{"compound": "monoclinic Cs2Ge2Cl3Br3", "space_group": "Cm", "system": "at 0.5 gigapascals", "method": "DFT (PBEsol)", "lattice constant a [Å]": 7.594, "lattice constant b [Å]": 7.579, "lattice constant c [Å]": 10.78, "density [g/cm³]": 4.053, "mean distance to the nearest neighbour [Å]": 2.748, "shortest distance from Br to its first shell of neighbours [Å]": 2.579}
{"compound": "Ge5Si3", "space_group": "P3m1", "system": "+0.5% uniaxial strain along [11-20]", "method": "PW91", "calculated smallest direct gap [eV]": 0.240}
{"compound": "monoclinic Zn4Te2SSe", "space_group": "C2", "system": "C2 configuration", "method": "Stillinger-Weber (force field)", "volume [Å³/atom]": 24.9}
{"compound": "SnSiGe2", "space_group": "P-4m2", "method": "DFT (PBE)", "elastic constant C44 [GPa]": 47.06}
{"compound": "hexagonal Zr6FeTe2", "space_group": "P-62m", "system": "uniaxial [1-100] strain of +1.5%", "lab value": "unstrained Zr6FeTe2 (P-62m): a = 7.757, c = 3.625 Å (powder XRD)", "method": "DFT (PBEsol)", "lattice constant a [Å]": 7.814, "lattice constant c [Å]": 3.546, "density [g/cm³]": 7.681, "mean distance to the nearest neighbour [Å]": 2.780, "shortest distance from Te to its first shell of neighbours [Å]": 2.944, "longest distance from Te to its first shell of neighbours [Å]": 3.048}
{"compound": "AlGe2TaO6", "space_group": "Fm-3m", "system": "at 8 GPa", "method": "DFT (PBE)", "volume [Å³/atom]": 11.1}
{"compound": "orthorhombic TiSi", "space_group": "Cmmm", "system": "under uniaxial strain of -2.4% in the [001] direction, other dimensions fixed", "method": "PET-MAD-S 1.6 (machine-learned potential)", "energy relative to the unstrained cell [meV/atom]": 7.514, "uniaxial stress, positive in tension [GPa]": -7.112}
{"compound": "D022 TaAl3", "space_group": "I4/mmm", "lab value": "volume 15.75 Å³/atom (293 K, diffraction)", "method": "DFT (LDA)", "volume [Å³/atom]": 15.1}
{"compound": "MnCuZnAl", "space_group": "P4mm", "method": "MS2", "net moment [μB/atom]": 0.63}
{"compound": "hexagonal CoPt2Cu", "space_group": "P-6m2", "method": "EAM (force field)", "lowest optical phonon at the zone centre (negative if imaginary) [cm⁻¹]": 48.28}
{"compound": "hexagonal IrRhCu6", "space_group": "P-6m2", "system": "at 8 gigapascals", "method": "DFT (LDA)", "density of states within about 0.2 eV of the Fermi level [states/eV per atom]": 0.874}
{"compound": "tetragonal Sr2CuCoO6", "space_group": "P4/mmm", "system": "uniaxial [100] strain of +2%", "method": "DFT (PBEsol)", "density of states within about 0.2 eV of the Fermi level [states/eV per atom]": 0.633, "spin polarisation near the Fermi level [%]": -61.66, "largest spin moment on one atom [μB]": 1.857, "energy relative to the unstrained cell [meV/atom]": 1.720, "uniaxial stress, positive in tension [GPa]": 2.779}
{"compound": "monoclinic Ga2NP", "space_group": "Pm", "system": "biaxial ε∥ = +2%, (100) plane", "method": "DFT (r2SCAN)", "energy relative to the unstrained cell [meV/atom]": 9.219, "mean in-plane stress, positive in tension [GPa]": 4.736}
{"compound": "trigonal Au2Ga2Se3Te", "space_group": "P3m1", "method": "DFT (LDA)", "density of states within about 0.2 eV of the Fermi level [states/eV per atom]": 0.369}
{"compound": "rhombohedral YAlO3", "space_group": "R32", "system": "biaxial ε∥ = -2%, (0001) plane", "method": "MACE-MPA-0 (machine-learned potential)", "energy relative to the unstrained cell [meV/atom]": 10.13, "mean in-plane stress, positive in tension [GPa]": -7.039}
{"compound": "tetragonal InAuO", "space_group": "P4222", "method": "MACE-MPA-0 (machine-learned potential)", "volume [Å³/atom]": 21.3}
{"compound": "monoclinic GaAlN2", "space_group": "Cm", "system": "biaxial ε∥ = -1.2%, (001) plane", "method": "DFT (PBE)", "longest distance from N to its first shell of neighbours [Å]": 1.979, "strain normal to the (001) plane [%]": 0.825}
{"compound": "TiTa2Al9", "space_group": "Fmmm", "system": "+1% biaxial strain in the (001) plane", "method": "DFT (r2SCAN)", "calculated band gap [eV]": 0.00}
{"compound": "orthorhombic RuVO4", "space_group": "Cmmm", "system": "biaxial ε∥ = +1%, (001) plane", "method": "DFT (LDA)", "density of states within about 0.2 eV of the Fermi level [states/eV per atom]": 0.559}
{"compound": "trigonal TiTaNbC3", "space_group": "P3m1", "method": "MACE-MPA-0 (machine-learned potential)", "elastic constant C44 [GPa]": 230.6, "Poisson's ratio (Hill average)": 0.236, "longitudinal speed of sound in a polycrystal [km/s]": 8.069, "transverse speed of sound in a polycrystal [km/s]": 4.742, "elastic Debye temperature [K]": 705.3}
{"compound": "orthorhombic TaW2Co8Ni", "space_group": "Pmm2", "method": "DFT (PBE)", "net moment [μB/atom]": 0.20}
{"compound": "EuTiO3", "space_group": "I4/mcm", "system": "+2.4% biaxial strain in the (001) plane", "lab value": "unstrained EuTiO3 (Pm-3m): volume 11.91 Å³/atom (diffraction)", "method": "MACE-MPA-0 (machine-learned potential)", "volume [Å³/atom]": 12.6}
{"compound": "rhombohedral Ti4CrC5", "space_group": "R-3m", "system": "biaxial ε∥ = -1.5%, (0001) plane", "method": "DFT (PBE)", "energy relative to the unstrained cell [meV/atom]": 7.775, "mean in-plane stress, positive in tension [GPa]": -8.785}
{"compound": "orthorhombic TlCu2Br3", "space_group": "Cmcm", "method": "HSEsol", "calculated band gap [eV]": 3.10}
{"compound": "rhombohedral K4ZnAsP", "space_group": "R3m", "system": "uniaxial [11-20] strain of +1.5%", "method": "DFT (PBEsol)", "mean electron mass [m_e]": 0.25}
{"compound": "orthorhombic HfTiV2S8", "space_group": "Cmm2", "method": "DFT (r2SCAN)", "density of states within about 0.4 eV of the Fermi level [states/eV per atom]": 0.411, "spin polarisation near the Fermi level [%]": 86.72, "largest spin moment on one atom [μB]": 1.457}
{"compound": "hexagonal MgSc7", "space_group": "P-6m2", "system": "biaxial ε∥ = +2.4%, (0001) plane", "method": "PET-OMat-S (machine-learned potential)", "energy relative to the unstrained cell [meV/atom]": 8.373, "mean in-plane stress, positive in tension [GPa]": 2.209}
{"compound": "orthorhombic GeSiO4", "space_group": "Cmmm", "system": "uniaxial [100] strain of +1.5%", "method": "PET-MAD-S 1.6+D3(BJ) (machine-learned potential)", "energy relative to the unstrained cell [meV/atom]": 2.903, "uniaxial stress, positive in tension [GPa]": 7.149}
{"compound": "tetragonal MnFe2Co9", "space_group": "P4/mmm", "method": "DFT (PBE)", "net moment [μB/atom]": 1.75}
{"compound": "tetragonal CdPbAs2", "space_group": "P-4m2", "system": "at 2 gigapascals", "method": "DFT (PBE)", "lattice constant a [Å]": 4.407, "lattice constant c [Å]": 6.149, "density [g/cm³]": 6.527, "mean distance to the nearest neighbour [Å]": 2.661, "shortest distance from As to its first shell of neighbours [Å]": 2.634, "longest distance from As to its first shell of neighbours [Å]": 2.742}
{"compound": "rhombohedral Ge3Si3N8", "space_group": "R-3m", "method": "PET-OMat-S+D3(BJ) (machine-learned potential)", "elastic constant C44 [GPa]": 184.4, "Poisson's ratio (Hill average)": 0.190, "Vickers hardness (empirical estimate) [GPa]": 31.35, "longitudinal speed of sound in a polycrystal [km/s]": 10.02, "transverse speed of sound in a polycrystal [km/s]": 6.197, "elastic Debye temperature [K]": 975.1}
{"compound": "Al2NP", "space_group": "P3m1", "system": "-1.2% biaxial strain in the (10-10) plane", "method": "DFT (PBEsol)", "remark": "without LO-TO splitting", "top optical phonon [cm-1]": 659}